Simulation summary

According to PBEsol, tetragonal NbZrO4 (space group P-4m2) (biaxially strained by -1.2% in the (001) plane) has a lattice constant a of 3.516 Å, a lattice constant c of 5.093 Å, a density of 6.545 g/cm³, a mean distance to the nearest neighbour of 2.046 Å, a shortest distance from Zr to its first shell of neighbours of 2.063 Å and a longest distance from Zr to its first shell of neighbours of 2.063 Å.
At the LDA level, Ge3Si3N8 (space group C2) (+2.4% uniaxial strain along [001]) shows a lattice constant a of 9.388 Å, a lattice constant b of 6.547 Å, a lattice constant c of 6.701 Å, a density of 4.761 g/cm³, a mean distance to the nearest neighbour of 1.759 Å and a shortest distance from Si to its first shell of neighbours of 1.730 Å.
According to PBEsol, monoclinic Cd4AsPCl2 (space group Pm) (Pm ordering, 46% unlike pairs) has a lattice constant a of 6.801 Å, a lattice constant b of 4.353 Å, a lattice constant c of 7.557 Å, a density of 4.649 g/cm³ and a mean distance to the nearest neighbour of 2.548 Å.
According to PBE, monoclinic Ta7WC6Si2 (space group Cm) (+1.6% strain applied along the [001] axis) has a lattice constant a of 9.779 Å, a lattice constant b of 4.428 Å, a lattice constant c of 10.52 Å, a density of 12.78 g/cm³, a mean distance to the nearest neighbour of 2.161 Å and a shortest distance from Si to its first shell of neighbours of 2.158 Å.
At the PBE level, rhombohedral NdNi9Au2 (space group R-3m) shows a lattice constant a of 4.893 Å and a lattice constant c of 23.40 Å.
According to PBE+U, tetragonal RbMn4F13 (space group I-4) has a lattice constant a of 10.99 Å and a lattice constant c of 4.706 Å.
According to PBE, cubic PtNiSi (space group F-43m) (at 10 gigapascals) has a lattice constant a of 5.521 Å, a density of 11.12 g/cm³, a mean distance to the nearest neighbour of 2.391 Å, a shortest distance from Si to its first shell of neighbours of 2.391 Å, a longest distance from Si to its first shell of neighbours of 2.391 Å and a change in volume of -4.999 %.
At the r2SCAN level, VW3MoC4N (space group Cm) (+0.75% uniaxial strain along [100]) shows a lattice constant a of 12.36 Å, a lattice constant b of 2.886 Å, a lattice constant c of 5.725 Å, a density of 12.42 g/cm³, a mean distance to the nearest neighbour of 2.163 Å and a shortest distance from Mo to its first shell of neighbours of 2.169 Å.
According to LDA, BeAl (space group P-6m2) (at 8 GPa) has a lattice constant a of 2.619 Å, a lattice constant c of 3.854 Å, a density of 2.612 g/cm³, a mean distance to the nearest neighbour of 2.449 Å, a shortest distance from Be to its first shell of neighbours of 2.449 Å and a longest distance from Be to its first shell of neighbours of 2.619 Å.
In the lab, Co2Si (Pnma) shows a = 4.906, b = 3.729, c = 7.09 Å (powder, Guinier X-ray diffraction, on the paper's own axes). In the lab, Co2Si (orthorhombic, Pnma) shows a density of 7.43 g/cm³. According to PBE, orthorhombic Co2Si (ferromagnetic) has a lattice constant a of 4.878 Å, a lattice constant b of 3.711 Å, a lattice constant c of 7.037 Å, a density of 7.609 g/cm³ and a mean distance to the nearest neighbour of 2.304 Å.
According to PBE, tetragonal BaNiSnTe4 (space group I-4) has a lattice constant a of 9.099 Å, a lattice constant c of 5.443 Å, a density of 6.082 g/cm³, a mean distance to the nearest neighbour of 2.757 Å, a shortest distance from Ni to its first shell of neighbours of 2.568 Å and a longest distance from Ni to its first shell of neighbours of 2.721 Å.
According to PBE+D3(BJ), trigonal ordered WS0.75Se1.25 (space group P3m1) (biaxially strained by -1% in the (0001) plane) has a lattice constant a of 3.196 Å, a lattice constant c of 25.17 Å, a density of 9.145 g/cm³, a mean distance to the nearest neighbour of 2.476 Å, a shortest distance from Se to its first shell of neighbours of 2.520 Å and a longest distance from Se to its first shell of neighbours of 2.527 Å.
At the PBEsol level, orthorhombic SrCaTi2O6 (space group Cmcm) shows a lattice constant a of 7.683 Å, a lattice constant b of 7.713 Å, a lattice constant c of 7.713 Å, a density of 4.642 g/cm³ and a mean distance to the nearest neighbour of 2.056 Å.
According to PBE, monoclinic NbWO4 (space group P21/c) has a lattice constant a of 5.027 Å, a lattice constant b of 5.066 Å, a lattice constant c of 5.056 Å, a density of 8.791 g/cm³, a mean distance to the nearest neighbour of 2.035 Å and a β of the conventional cell of 91.19 °.
According to PBE, monoclinic Pt3NiGeSi3 (space group Pm) (biaxially strained by +0.8% in the (001) plane) has a lattice constant a of 5.589 Å, a lattice constant b of 3.620 Å, a lattice constant c of 5.985 Å, a density of 10.98 g/cm³, a mean distance to the nearest neighbour of 2.399 Å and a shortest distance from Pt to its first shell of neighbours of 2.365 Å.
In the lab, unstrained ZrO2 (phase not stated) shows a density of 5.73 g/cm³ (298 K). According to PBEsol, anatase-type ZrO2 (space group I41/amd) (+0.5% uniaxial strain along [001]) has a lattice constant a of 3.994 Å, a lattice constant c of 10.71 Å, a density of 4.788 g/cm³, a mean distance to the nearest neighbour of 2.066 Å, a shortest distance from O to its first shell of neighbours of 2.066 Å and a longest distance from O to its first shell of neighbours of 2.151 Å.
According to PBE, tetragonal Na6O2BrI (space group P4/mmm) has a lattice constant a of 4.675 Å, a lattice constant c of 9.350 Å, a density of 3.062 g/cm³, a mean distance to the nearest neighbour of 2.519 Å, a shortest distance from I to its first shell of neighbours of 3.306 Å and a longest distance from I to its first shell of neighbours of 3.354 Å.
According to PBE, tetragonal Ti2Nb2Co5Ni (space group P4/mmm) (+0.75% strain applied along the [110] axis) has a lattice constant a of 3.058 Å, a lattice constant c of 14.19 Å, a density of 7.943 g/cm³, a mean distance to the nearest neighbour of 2.552 Å, a shortest distance from Nb to its first shell of neighbours of 2.537 Å and a longest distance from Nb to its first shell of neighbours of 2.694 Å.
According to PBEsol, cubic Cu2AuIn (space group F-43m) has a lattice constant a of 6.255 Å, a density of 11.91 g/cm³, a mean distance to the nearest neighbour of 2.709 Å, a shortest distance from In to its first shell of neighbours of 2.709 Å and a longest distance from In to its first shell of neighbours of 2.709 Å.
According to PBE, tetragonal BiSbO4 (space group I41/a) (at 5 gigapascals) has a lattice constant a of 5.338 Å, a lattice constant c of 11.37 Å, a density of 8.089 g/cm³, a mean distance to the nearest neighbour of 2.004 Å, a shortest distance from Bi to its first shell of neighbours of 2.404 Å and a longest distance from Bi to its first shell of neighbours of 2.475 Å.
At the PBE level, hexagonal LaMnSi3 (space group P63/mmc) shows a lattice constant a of 5.950 Å and a lattice constant c of 5.563 Å.
At the r2SCAN level, hexagonal CuMg4P3 (space group P-6m2) (at 1 gigapascals) shows a lattice constant a of 4.466 Å, a lattice constant c of 8.517 Å, a density of 2.863 g/cm³, a mean distance to the nearest neighbour of 2.522 Å and a mean distance from the Mg site to its first shell of neighbours of 2.866 Å.
At the PBEsol level, monoclinic K2TaNbO6 (space group Pm) (biaxially strained by -1.5% in the (001) plane) shows a lattice constant a of 3.944 Å, a lattice constant b of 3.916 Å, a lattice constant c of 8.139 Å, a density of 5.919 g/cm³, a mean distance to the nearest neighbour of 2.084 Å and a shortest distance from K to its first shell of neighbours of 2.733 Å.
According to PBE, SrAl3Ga (space group F222) has a lattice constant a of 6.335 Å, a lattice constant b of 6.358 Å, a lattice constant c of 11.10 Å, a density of 3.541 g/cm³ and a mean distance to the nearest neighbour of 2.803 Å.
According to PBE, hexagonal ordered Ta0.5Nb0.5N (space group P-6m2) (biaxially strained by +2% in the (11-20) plane) has a lattice constant a of 3.012 Å, a lattice constant c of 5.710 Å, a density of 11.36 g/cm³, a mean distance to the nearest neighbour of 2.228 Å, a shortest distance from N to its first shell of neighbours of 2.225 Å and a longest distance from N to its first shell of neighbours of 2.263 Å.
At the PBEsol level, AgIn (space group P-6m2) shows a lattice constant a of 3.190 Å, a lattice constant c of 4.522 Å, a density of 9.279 g/cm³, a mean distance to the nearest neighbour of 2.916 Å, a shortest distance from Ag to its first shell of neighbours of 2.916 Å and a longest distance from Ag to its first shell of neighbours of 3.190 Å.
At the rev-vdW-DF2 level, monoclinic ordered GeS0.25Se0.75 (space group Pm) (biaxially strained by -2.4% in the (001) plane) shows a lattice constant a of 4.266 Å, a lattice constant b of 3.747 Å, a lattice constant c of 10.96 Å, a density of 5.302 g/cm³, a mean distance to the nearest neighbour of 2.530 Å and a shortest distance from S to its first shell of neighbours of 2.444 Å.
At the PBE level, orthorhombic ZrTa3Si2 (space group Pmc21) (biaxially strained by +3% in the (001) plane) shows a lattice constant a of 5.303 Å, a lattice constant b of 6.471 Å, a lattice constant c of 6.139 Å, a density of 10.88 g/cm³, a mean distance to the nearest neighbour of 2.657 Å and a shortest distance from Zr to its first shell of neighbours of 2.747 Å.
When PdIn (Pm-3m) is measured, a = 3.243 Å. At the PBEsol level, cubic PdIn (space group Pm-3m) shows a lattice constant a of 3.244 Å, a density of 10.76 g/cm³, a mean distance to the nearest neighbour of 2.809 Å, a shortest distance from In to its first shell of neighbours of 2.809 Å and a longest distance from In to its first shell of neighbours of 2.809 Å.
According to PBE, AgSbSeTe (space group P3m1) (+2% biaxial strain in the (0001) plane) has a lattice constant a of 4.320 Å, a lattice constant c of 6.783 Å, a density of 6.607 g/cm³, a mean distance to the nearest neighbour of 2.974 Å, a shortest distance from Se to its first shell of neighbours of 2.950 Å and a longest distance from Se to its first shell of neighbours of 2.980 Å.
According to r2SCAN, orthorhombic Ti2N2O (space group Cmc21) (biaxially strained by -2% in the (100) plane) has a lattice constant a of 10.21 Å, a lattice constant b of 5.897 Å, a lattice constant c of 5.326 Å, a density of 2.895 g/cm³, a mean distance to the nearest neighbour of 1.849 Å and a shortest distance from N to its first shell of neighbours of 1.893 Å.
According to PBE, hexagonal TaCuS2 (space group P63mc) (biaxially strained by -1.5% in the (0001) plane) has a lattice constant a of 3.325 Å, a lattice constant c of 13.48 Å, a density of 7.939 g/cm³, a mean distance to the nearest neighbour of 2.310 Å, a shortest distance from S to its first shell of neighbours of 2.210 Å and a longest distance from S to its first shell of neighbours of 2.512 Å.